Simulation summary

[PET-MAD-S 1.6 (machine-learned potential)] monoclinic GeSi2N4 (P21/m), (001) in-plane biaxial strain of -3.6%: volume per atom = 10.5 Å³ per atom
[PBE] trigonal RuCoNiSi6 (P3m1): D(E) averaged from about 0.2 eV below to about 0.2 eV above E_F = 0.376 states/eV per atom
[PBE+D4] trigonal CaMg2As2 (P-3m1), (0001) in-plane biaxial strain of -0.8% (remark: doubtful: the cell isn't fully relaxed): volume per atom = 23.1 Å³ per atom; vs experiment: unstrained CaMg2As2 (P-3m1): volume = 23.26 Å³/atom (diffraction)
[MACE-MPA-0+D3(BJ) (machine-learned potential)] triclinic RbBH8O7 (P-1) (remark: without LO-TO splitting): highest-frequency Γ mode without LO–TO splitting = 3533 cm⁻¹
[MACE-MPA-0 (machine-learned potential)] tetragonal K2PtF4 (I4/mmm): VRH shear modulus G = 11.52 GPa, VRH Young's modulus = 31.30 GPa, C11 = 50.90 GPa, C12 = 33.77 GPa, C13 = 25.19 GPa, C33 = 61.38 GPa
[r²SCAN0] tetragonal ScPO4 (I-4), lattice parameters set to AlPO4 values: calculated direct gap E_g,dir = 8.614 eV
[PET-MAD-S 1.6 (machine-learned potential)] Zr3O (R32), +2.25% shear strain between [0001] and [1-100]: elastic strain energy = 2.097 meV per atom, shear stress τ = 1.599 GPa
[MACE-MPA-0 (machine-learned potential)] rhombohedral ordered Ge0.75Si0.25O2 (R-3), +0.8% strain applied along the [1-100] axis: volume per atom = 8.7 Å³ per atom
[PBE] In2BAlN4 (Cm): formation energy = -0.11 eV/atom
[PBEsol] rhombohedral Ta2Ru2Ni3Si8 (R3m), (0001) in-plane biaxial strain of +1%: calculated E_g = 0.00 eV
[PBEsol] hexagonal ordered CoPtSi0.5Ge0.5 (P-6m2): formation energy = -0.29 eV/atom
[PBEsol] ScGaN2 (P3m1): VRH shear modulus G = 61.11 GPa, VRH Young's modulus = 162.6 GPa, C11 = 259.8 GPa, C12 = 116.8 GPa, C13 = 118.4 GPa
[HSE03] monoclinic ordered W0.5Mo0.5Se1.75Te0.25 (Pm): calculated direct gap E_g,dir = 1.432 eV
[PBE] cubic Co20Al3C6 (Fm-3m): formation energy = -0.03 eV/atom
[MS2] C15 Mg2La (Fd-3m): formation energy = -0.13 eV/atom
[MACE-MPA-0 (machine-learned potential)] TaReMo2P4 (Pmm2): formation energy = -0.60 eV/atom
[LDA] tetragonal EuTiO3 (I4/mcm), (001) in-plane biaxial strain of +1.2%: magnetic moment per atom = 1.36 μB/atom; vs experiment: unstrained EuTiO3 (I4/mcm): saturation moment per atom = 1.386 μB (powder, in a saturating field, 1.3 K, saturation magnetisation above 1.4 T)
[MACE-MPA-0+D3(BJ) (machine-learned potential)] delafossite CuGaO2 (R-3m): volume per atom = 11.2 Å³ per atom; vs experiment: volume = 11.32 Å³/atom (diffraction)
[PBE0@PBE] GaN, isolated sheet: calculated direct gap E_g,dir = 4.452 eV
[PBE] hexagonal Ta2VN3 (P-6): D(E) averaged from about 0.2 eV below to about 0.2 eV above E_F = 0.198 states/eV per atom, isotropically averaged Drude plasma energy = 2.716 eV, Drude plasma frequency for light polarized in the basal plane = 2.716 eV, intraband plasma frequency ω_p (E ∥ c) = 2.718 eV, direction-averaged ρλ = 31.38 10⁻¹⁶ Ω m², basal-plane resistivity scaling figure of merit (ρ_0λ) = 29.97 10⁻¹⁶ Ω m²
[PBE] HfS2, sheet, -1% uniaxial strain along a shortest lattice vector: electron affinity (EA) = 5.11 eV
[HSE06] 1T-SnSe2: calculated E_g = 0.98 eV; vs experiment: band gap = 1.02 eV
[r²SCAN+rVV10] orthorhombic Sr2BiNbO6 (Pmm2) (remark: doubtful): harmonic mean of the directional hole effective masses = 1.137 m0
[PBE] FeB (Cmcm): magnetic moment per atom = 0.62 μB/atom; vs experiment: FeB (FeB type, Pnma): saturation moment per atom = 0.56 μB (bulk magnetic measurements)